{"compound": "LuPt2Ni2In4", "space_group": "P6_3/mmc, No. 194", "method": "PBE", "cell parameter a [Å]": 4.513, "c-axis lattice parameter [Å]": 19.55}
{"compound": "Al4PAs3", "space_group": "R3m", "method": "LDA", "remark": "doubtful: it includes the strain energy of another functional's geometry", "ΔEf [eV atom⁻¹]": -0.5}
{"compound": "LaAl2Ge2", "space_group": "P-3m1", "system": "+1.5% biaxial strain in the (0001) plane, other dimensions held", "method": "PET-MAD-S 1.6 (machine-learned potential)", "remark": "without LO-TO splitting", "highest phonon wavenumber at q = 0 (without LO–TO splitting) [1/cm]": 277}
{"compound": "chalcopyrite CuInSe2", "space_group": "I-42d", "system": "at 1 GPa", "method": "SevenNet-l3i5 (machine-learned potential)", "frequency of the lowest Γ-point optical mode (negative values denote imaginary frequencies) [1/cm]": 51.65}
{"compound": "SnSi2O6", "space_group": "C222", "method": "PW91", "cell volume per atom [Å³/atom]": 17}
{"compound": "MnFeCo2Pt2Ni2", "space_group": "P4/mmm", "system": "+1.2% biaxial strain in the (001) plane", "method": "PBE", "density of states within about 0.4 eV of the Fermi energy [states/eV per atom]": 0.973, "degree of spin polarisation around EF [%]": -25.41, "largest single-site spin moment (m_max) [Bohr magnetons]": 3.265, "strain energy per atom [meV/atom]": 2.245, "average in-plane normal stress (+ tensile, − compressive) [GPa]": 2.406}
{"compound": "CaIn2", "space_group": "P6_3/mmc, No. 194", "system": "-1.2% biaxial strain in the (0001) plane", "method": "PBEsol", "cell volume per atom [Å³/atom]": 26}
{"compound": "SrScSn2Si2", "space_group": "Amm2, No. 38", "method": "PBEsol", "density of states within about 0.2 eV of the Fermi energy [states/eV per atom]": 0.433}
{"compound": "Ag3Cu3Sn2", "space_group": "R-3m, No. 166", "method": "MACE-MPA-0 (machine-learned potential)", "ΔEf [eV atom⁻¹]": 0.1}
{"compound": "GeF2", "space_group": "Pnma", "method": "rev-vdW-DF2", "longest F–X distance (X = first-shell neighbor) [Å]": 1.993}
{"compound": "Co5Cu", "space_group": "P-6m2, No. 187", "system": "+1.5% biaxial strain in the (0001) plane", "method": "PBE", "cell volume per atom [Å³/atom]": 11}
{"compound": "L10 NiFe", "space_group": "P4/mmm", "method": "PBEsol", "net magnetic moment μ [μ_B/atom]": 1.6, "experimental value": "Fe0.5Ni0.5 (alloy, Fm-3m): saturation moment per atom 1.69 μB (experimental value quoted from Swartzendruber et al.)"}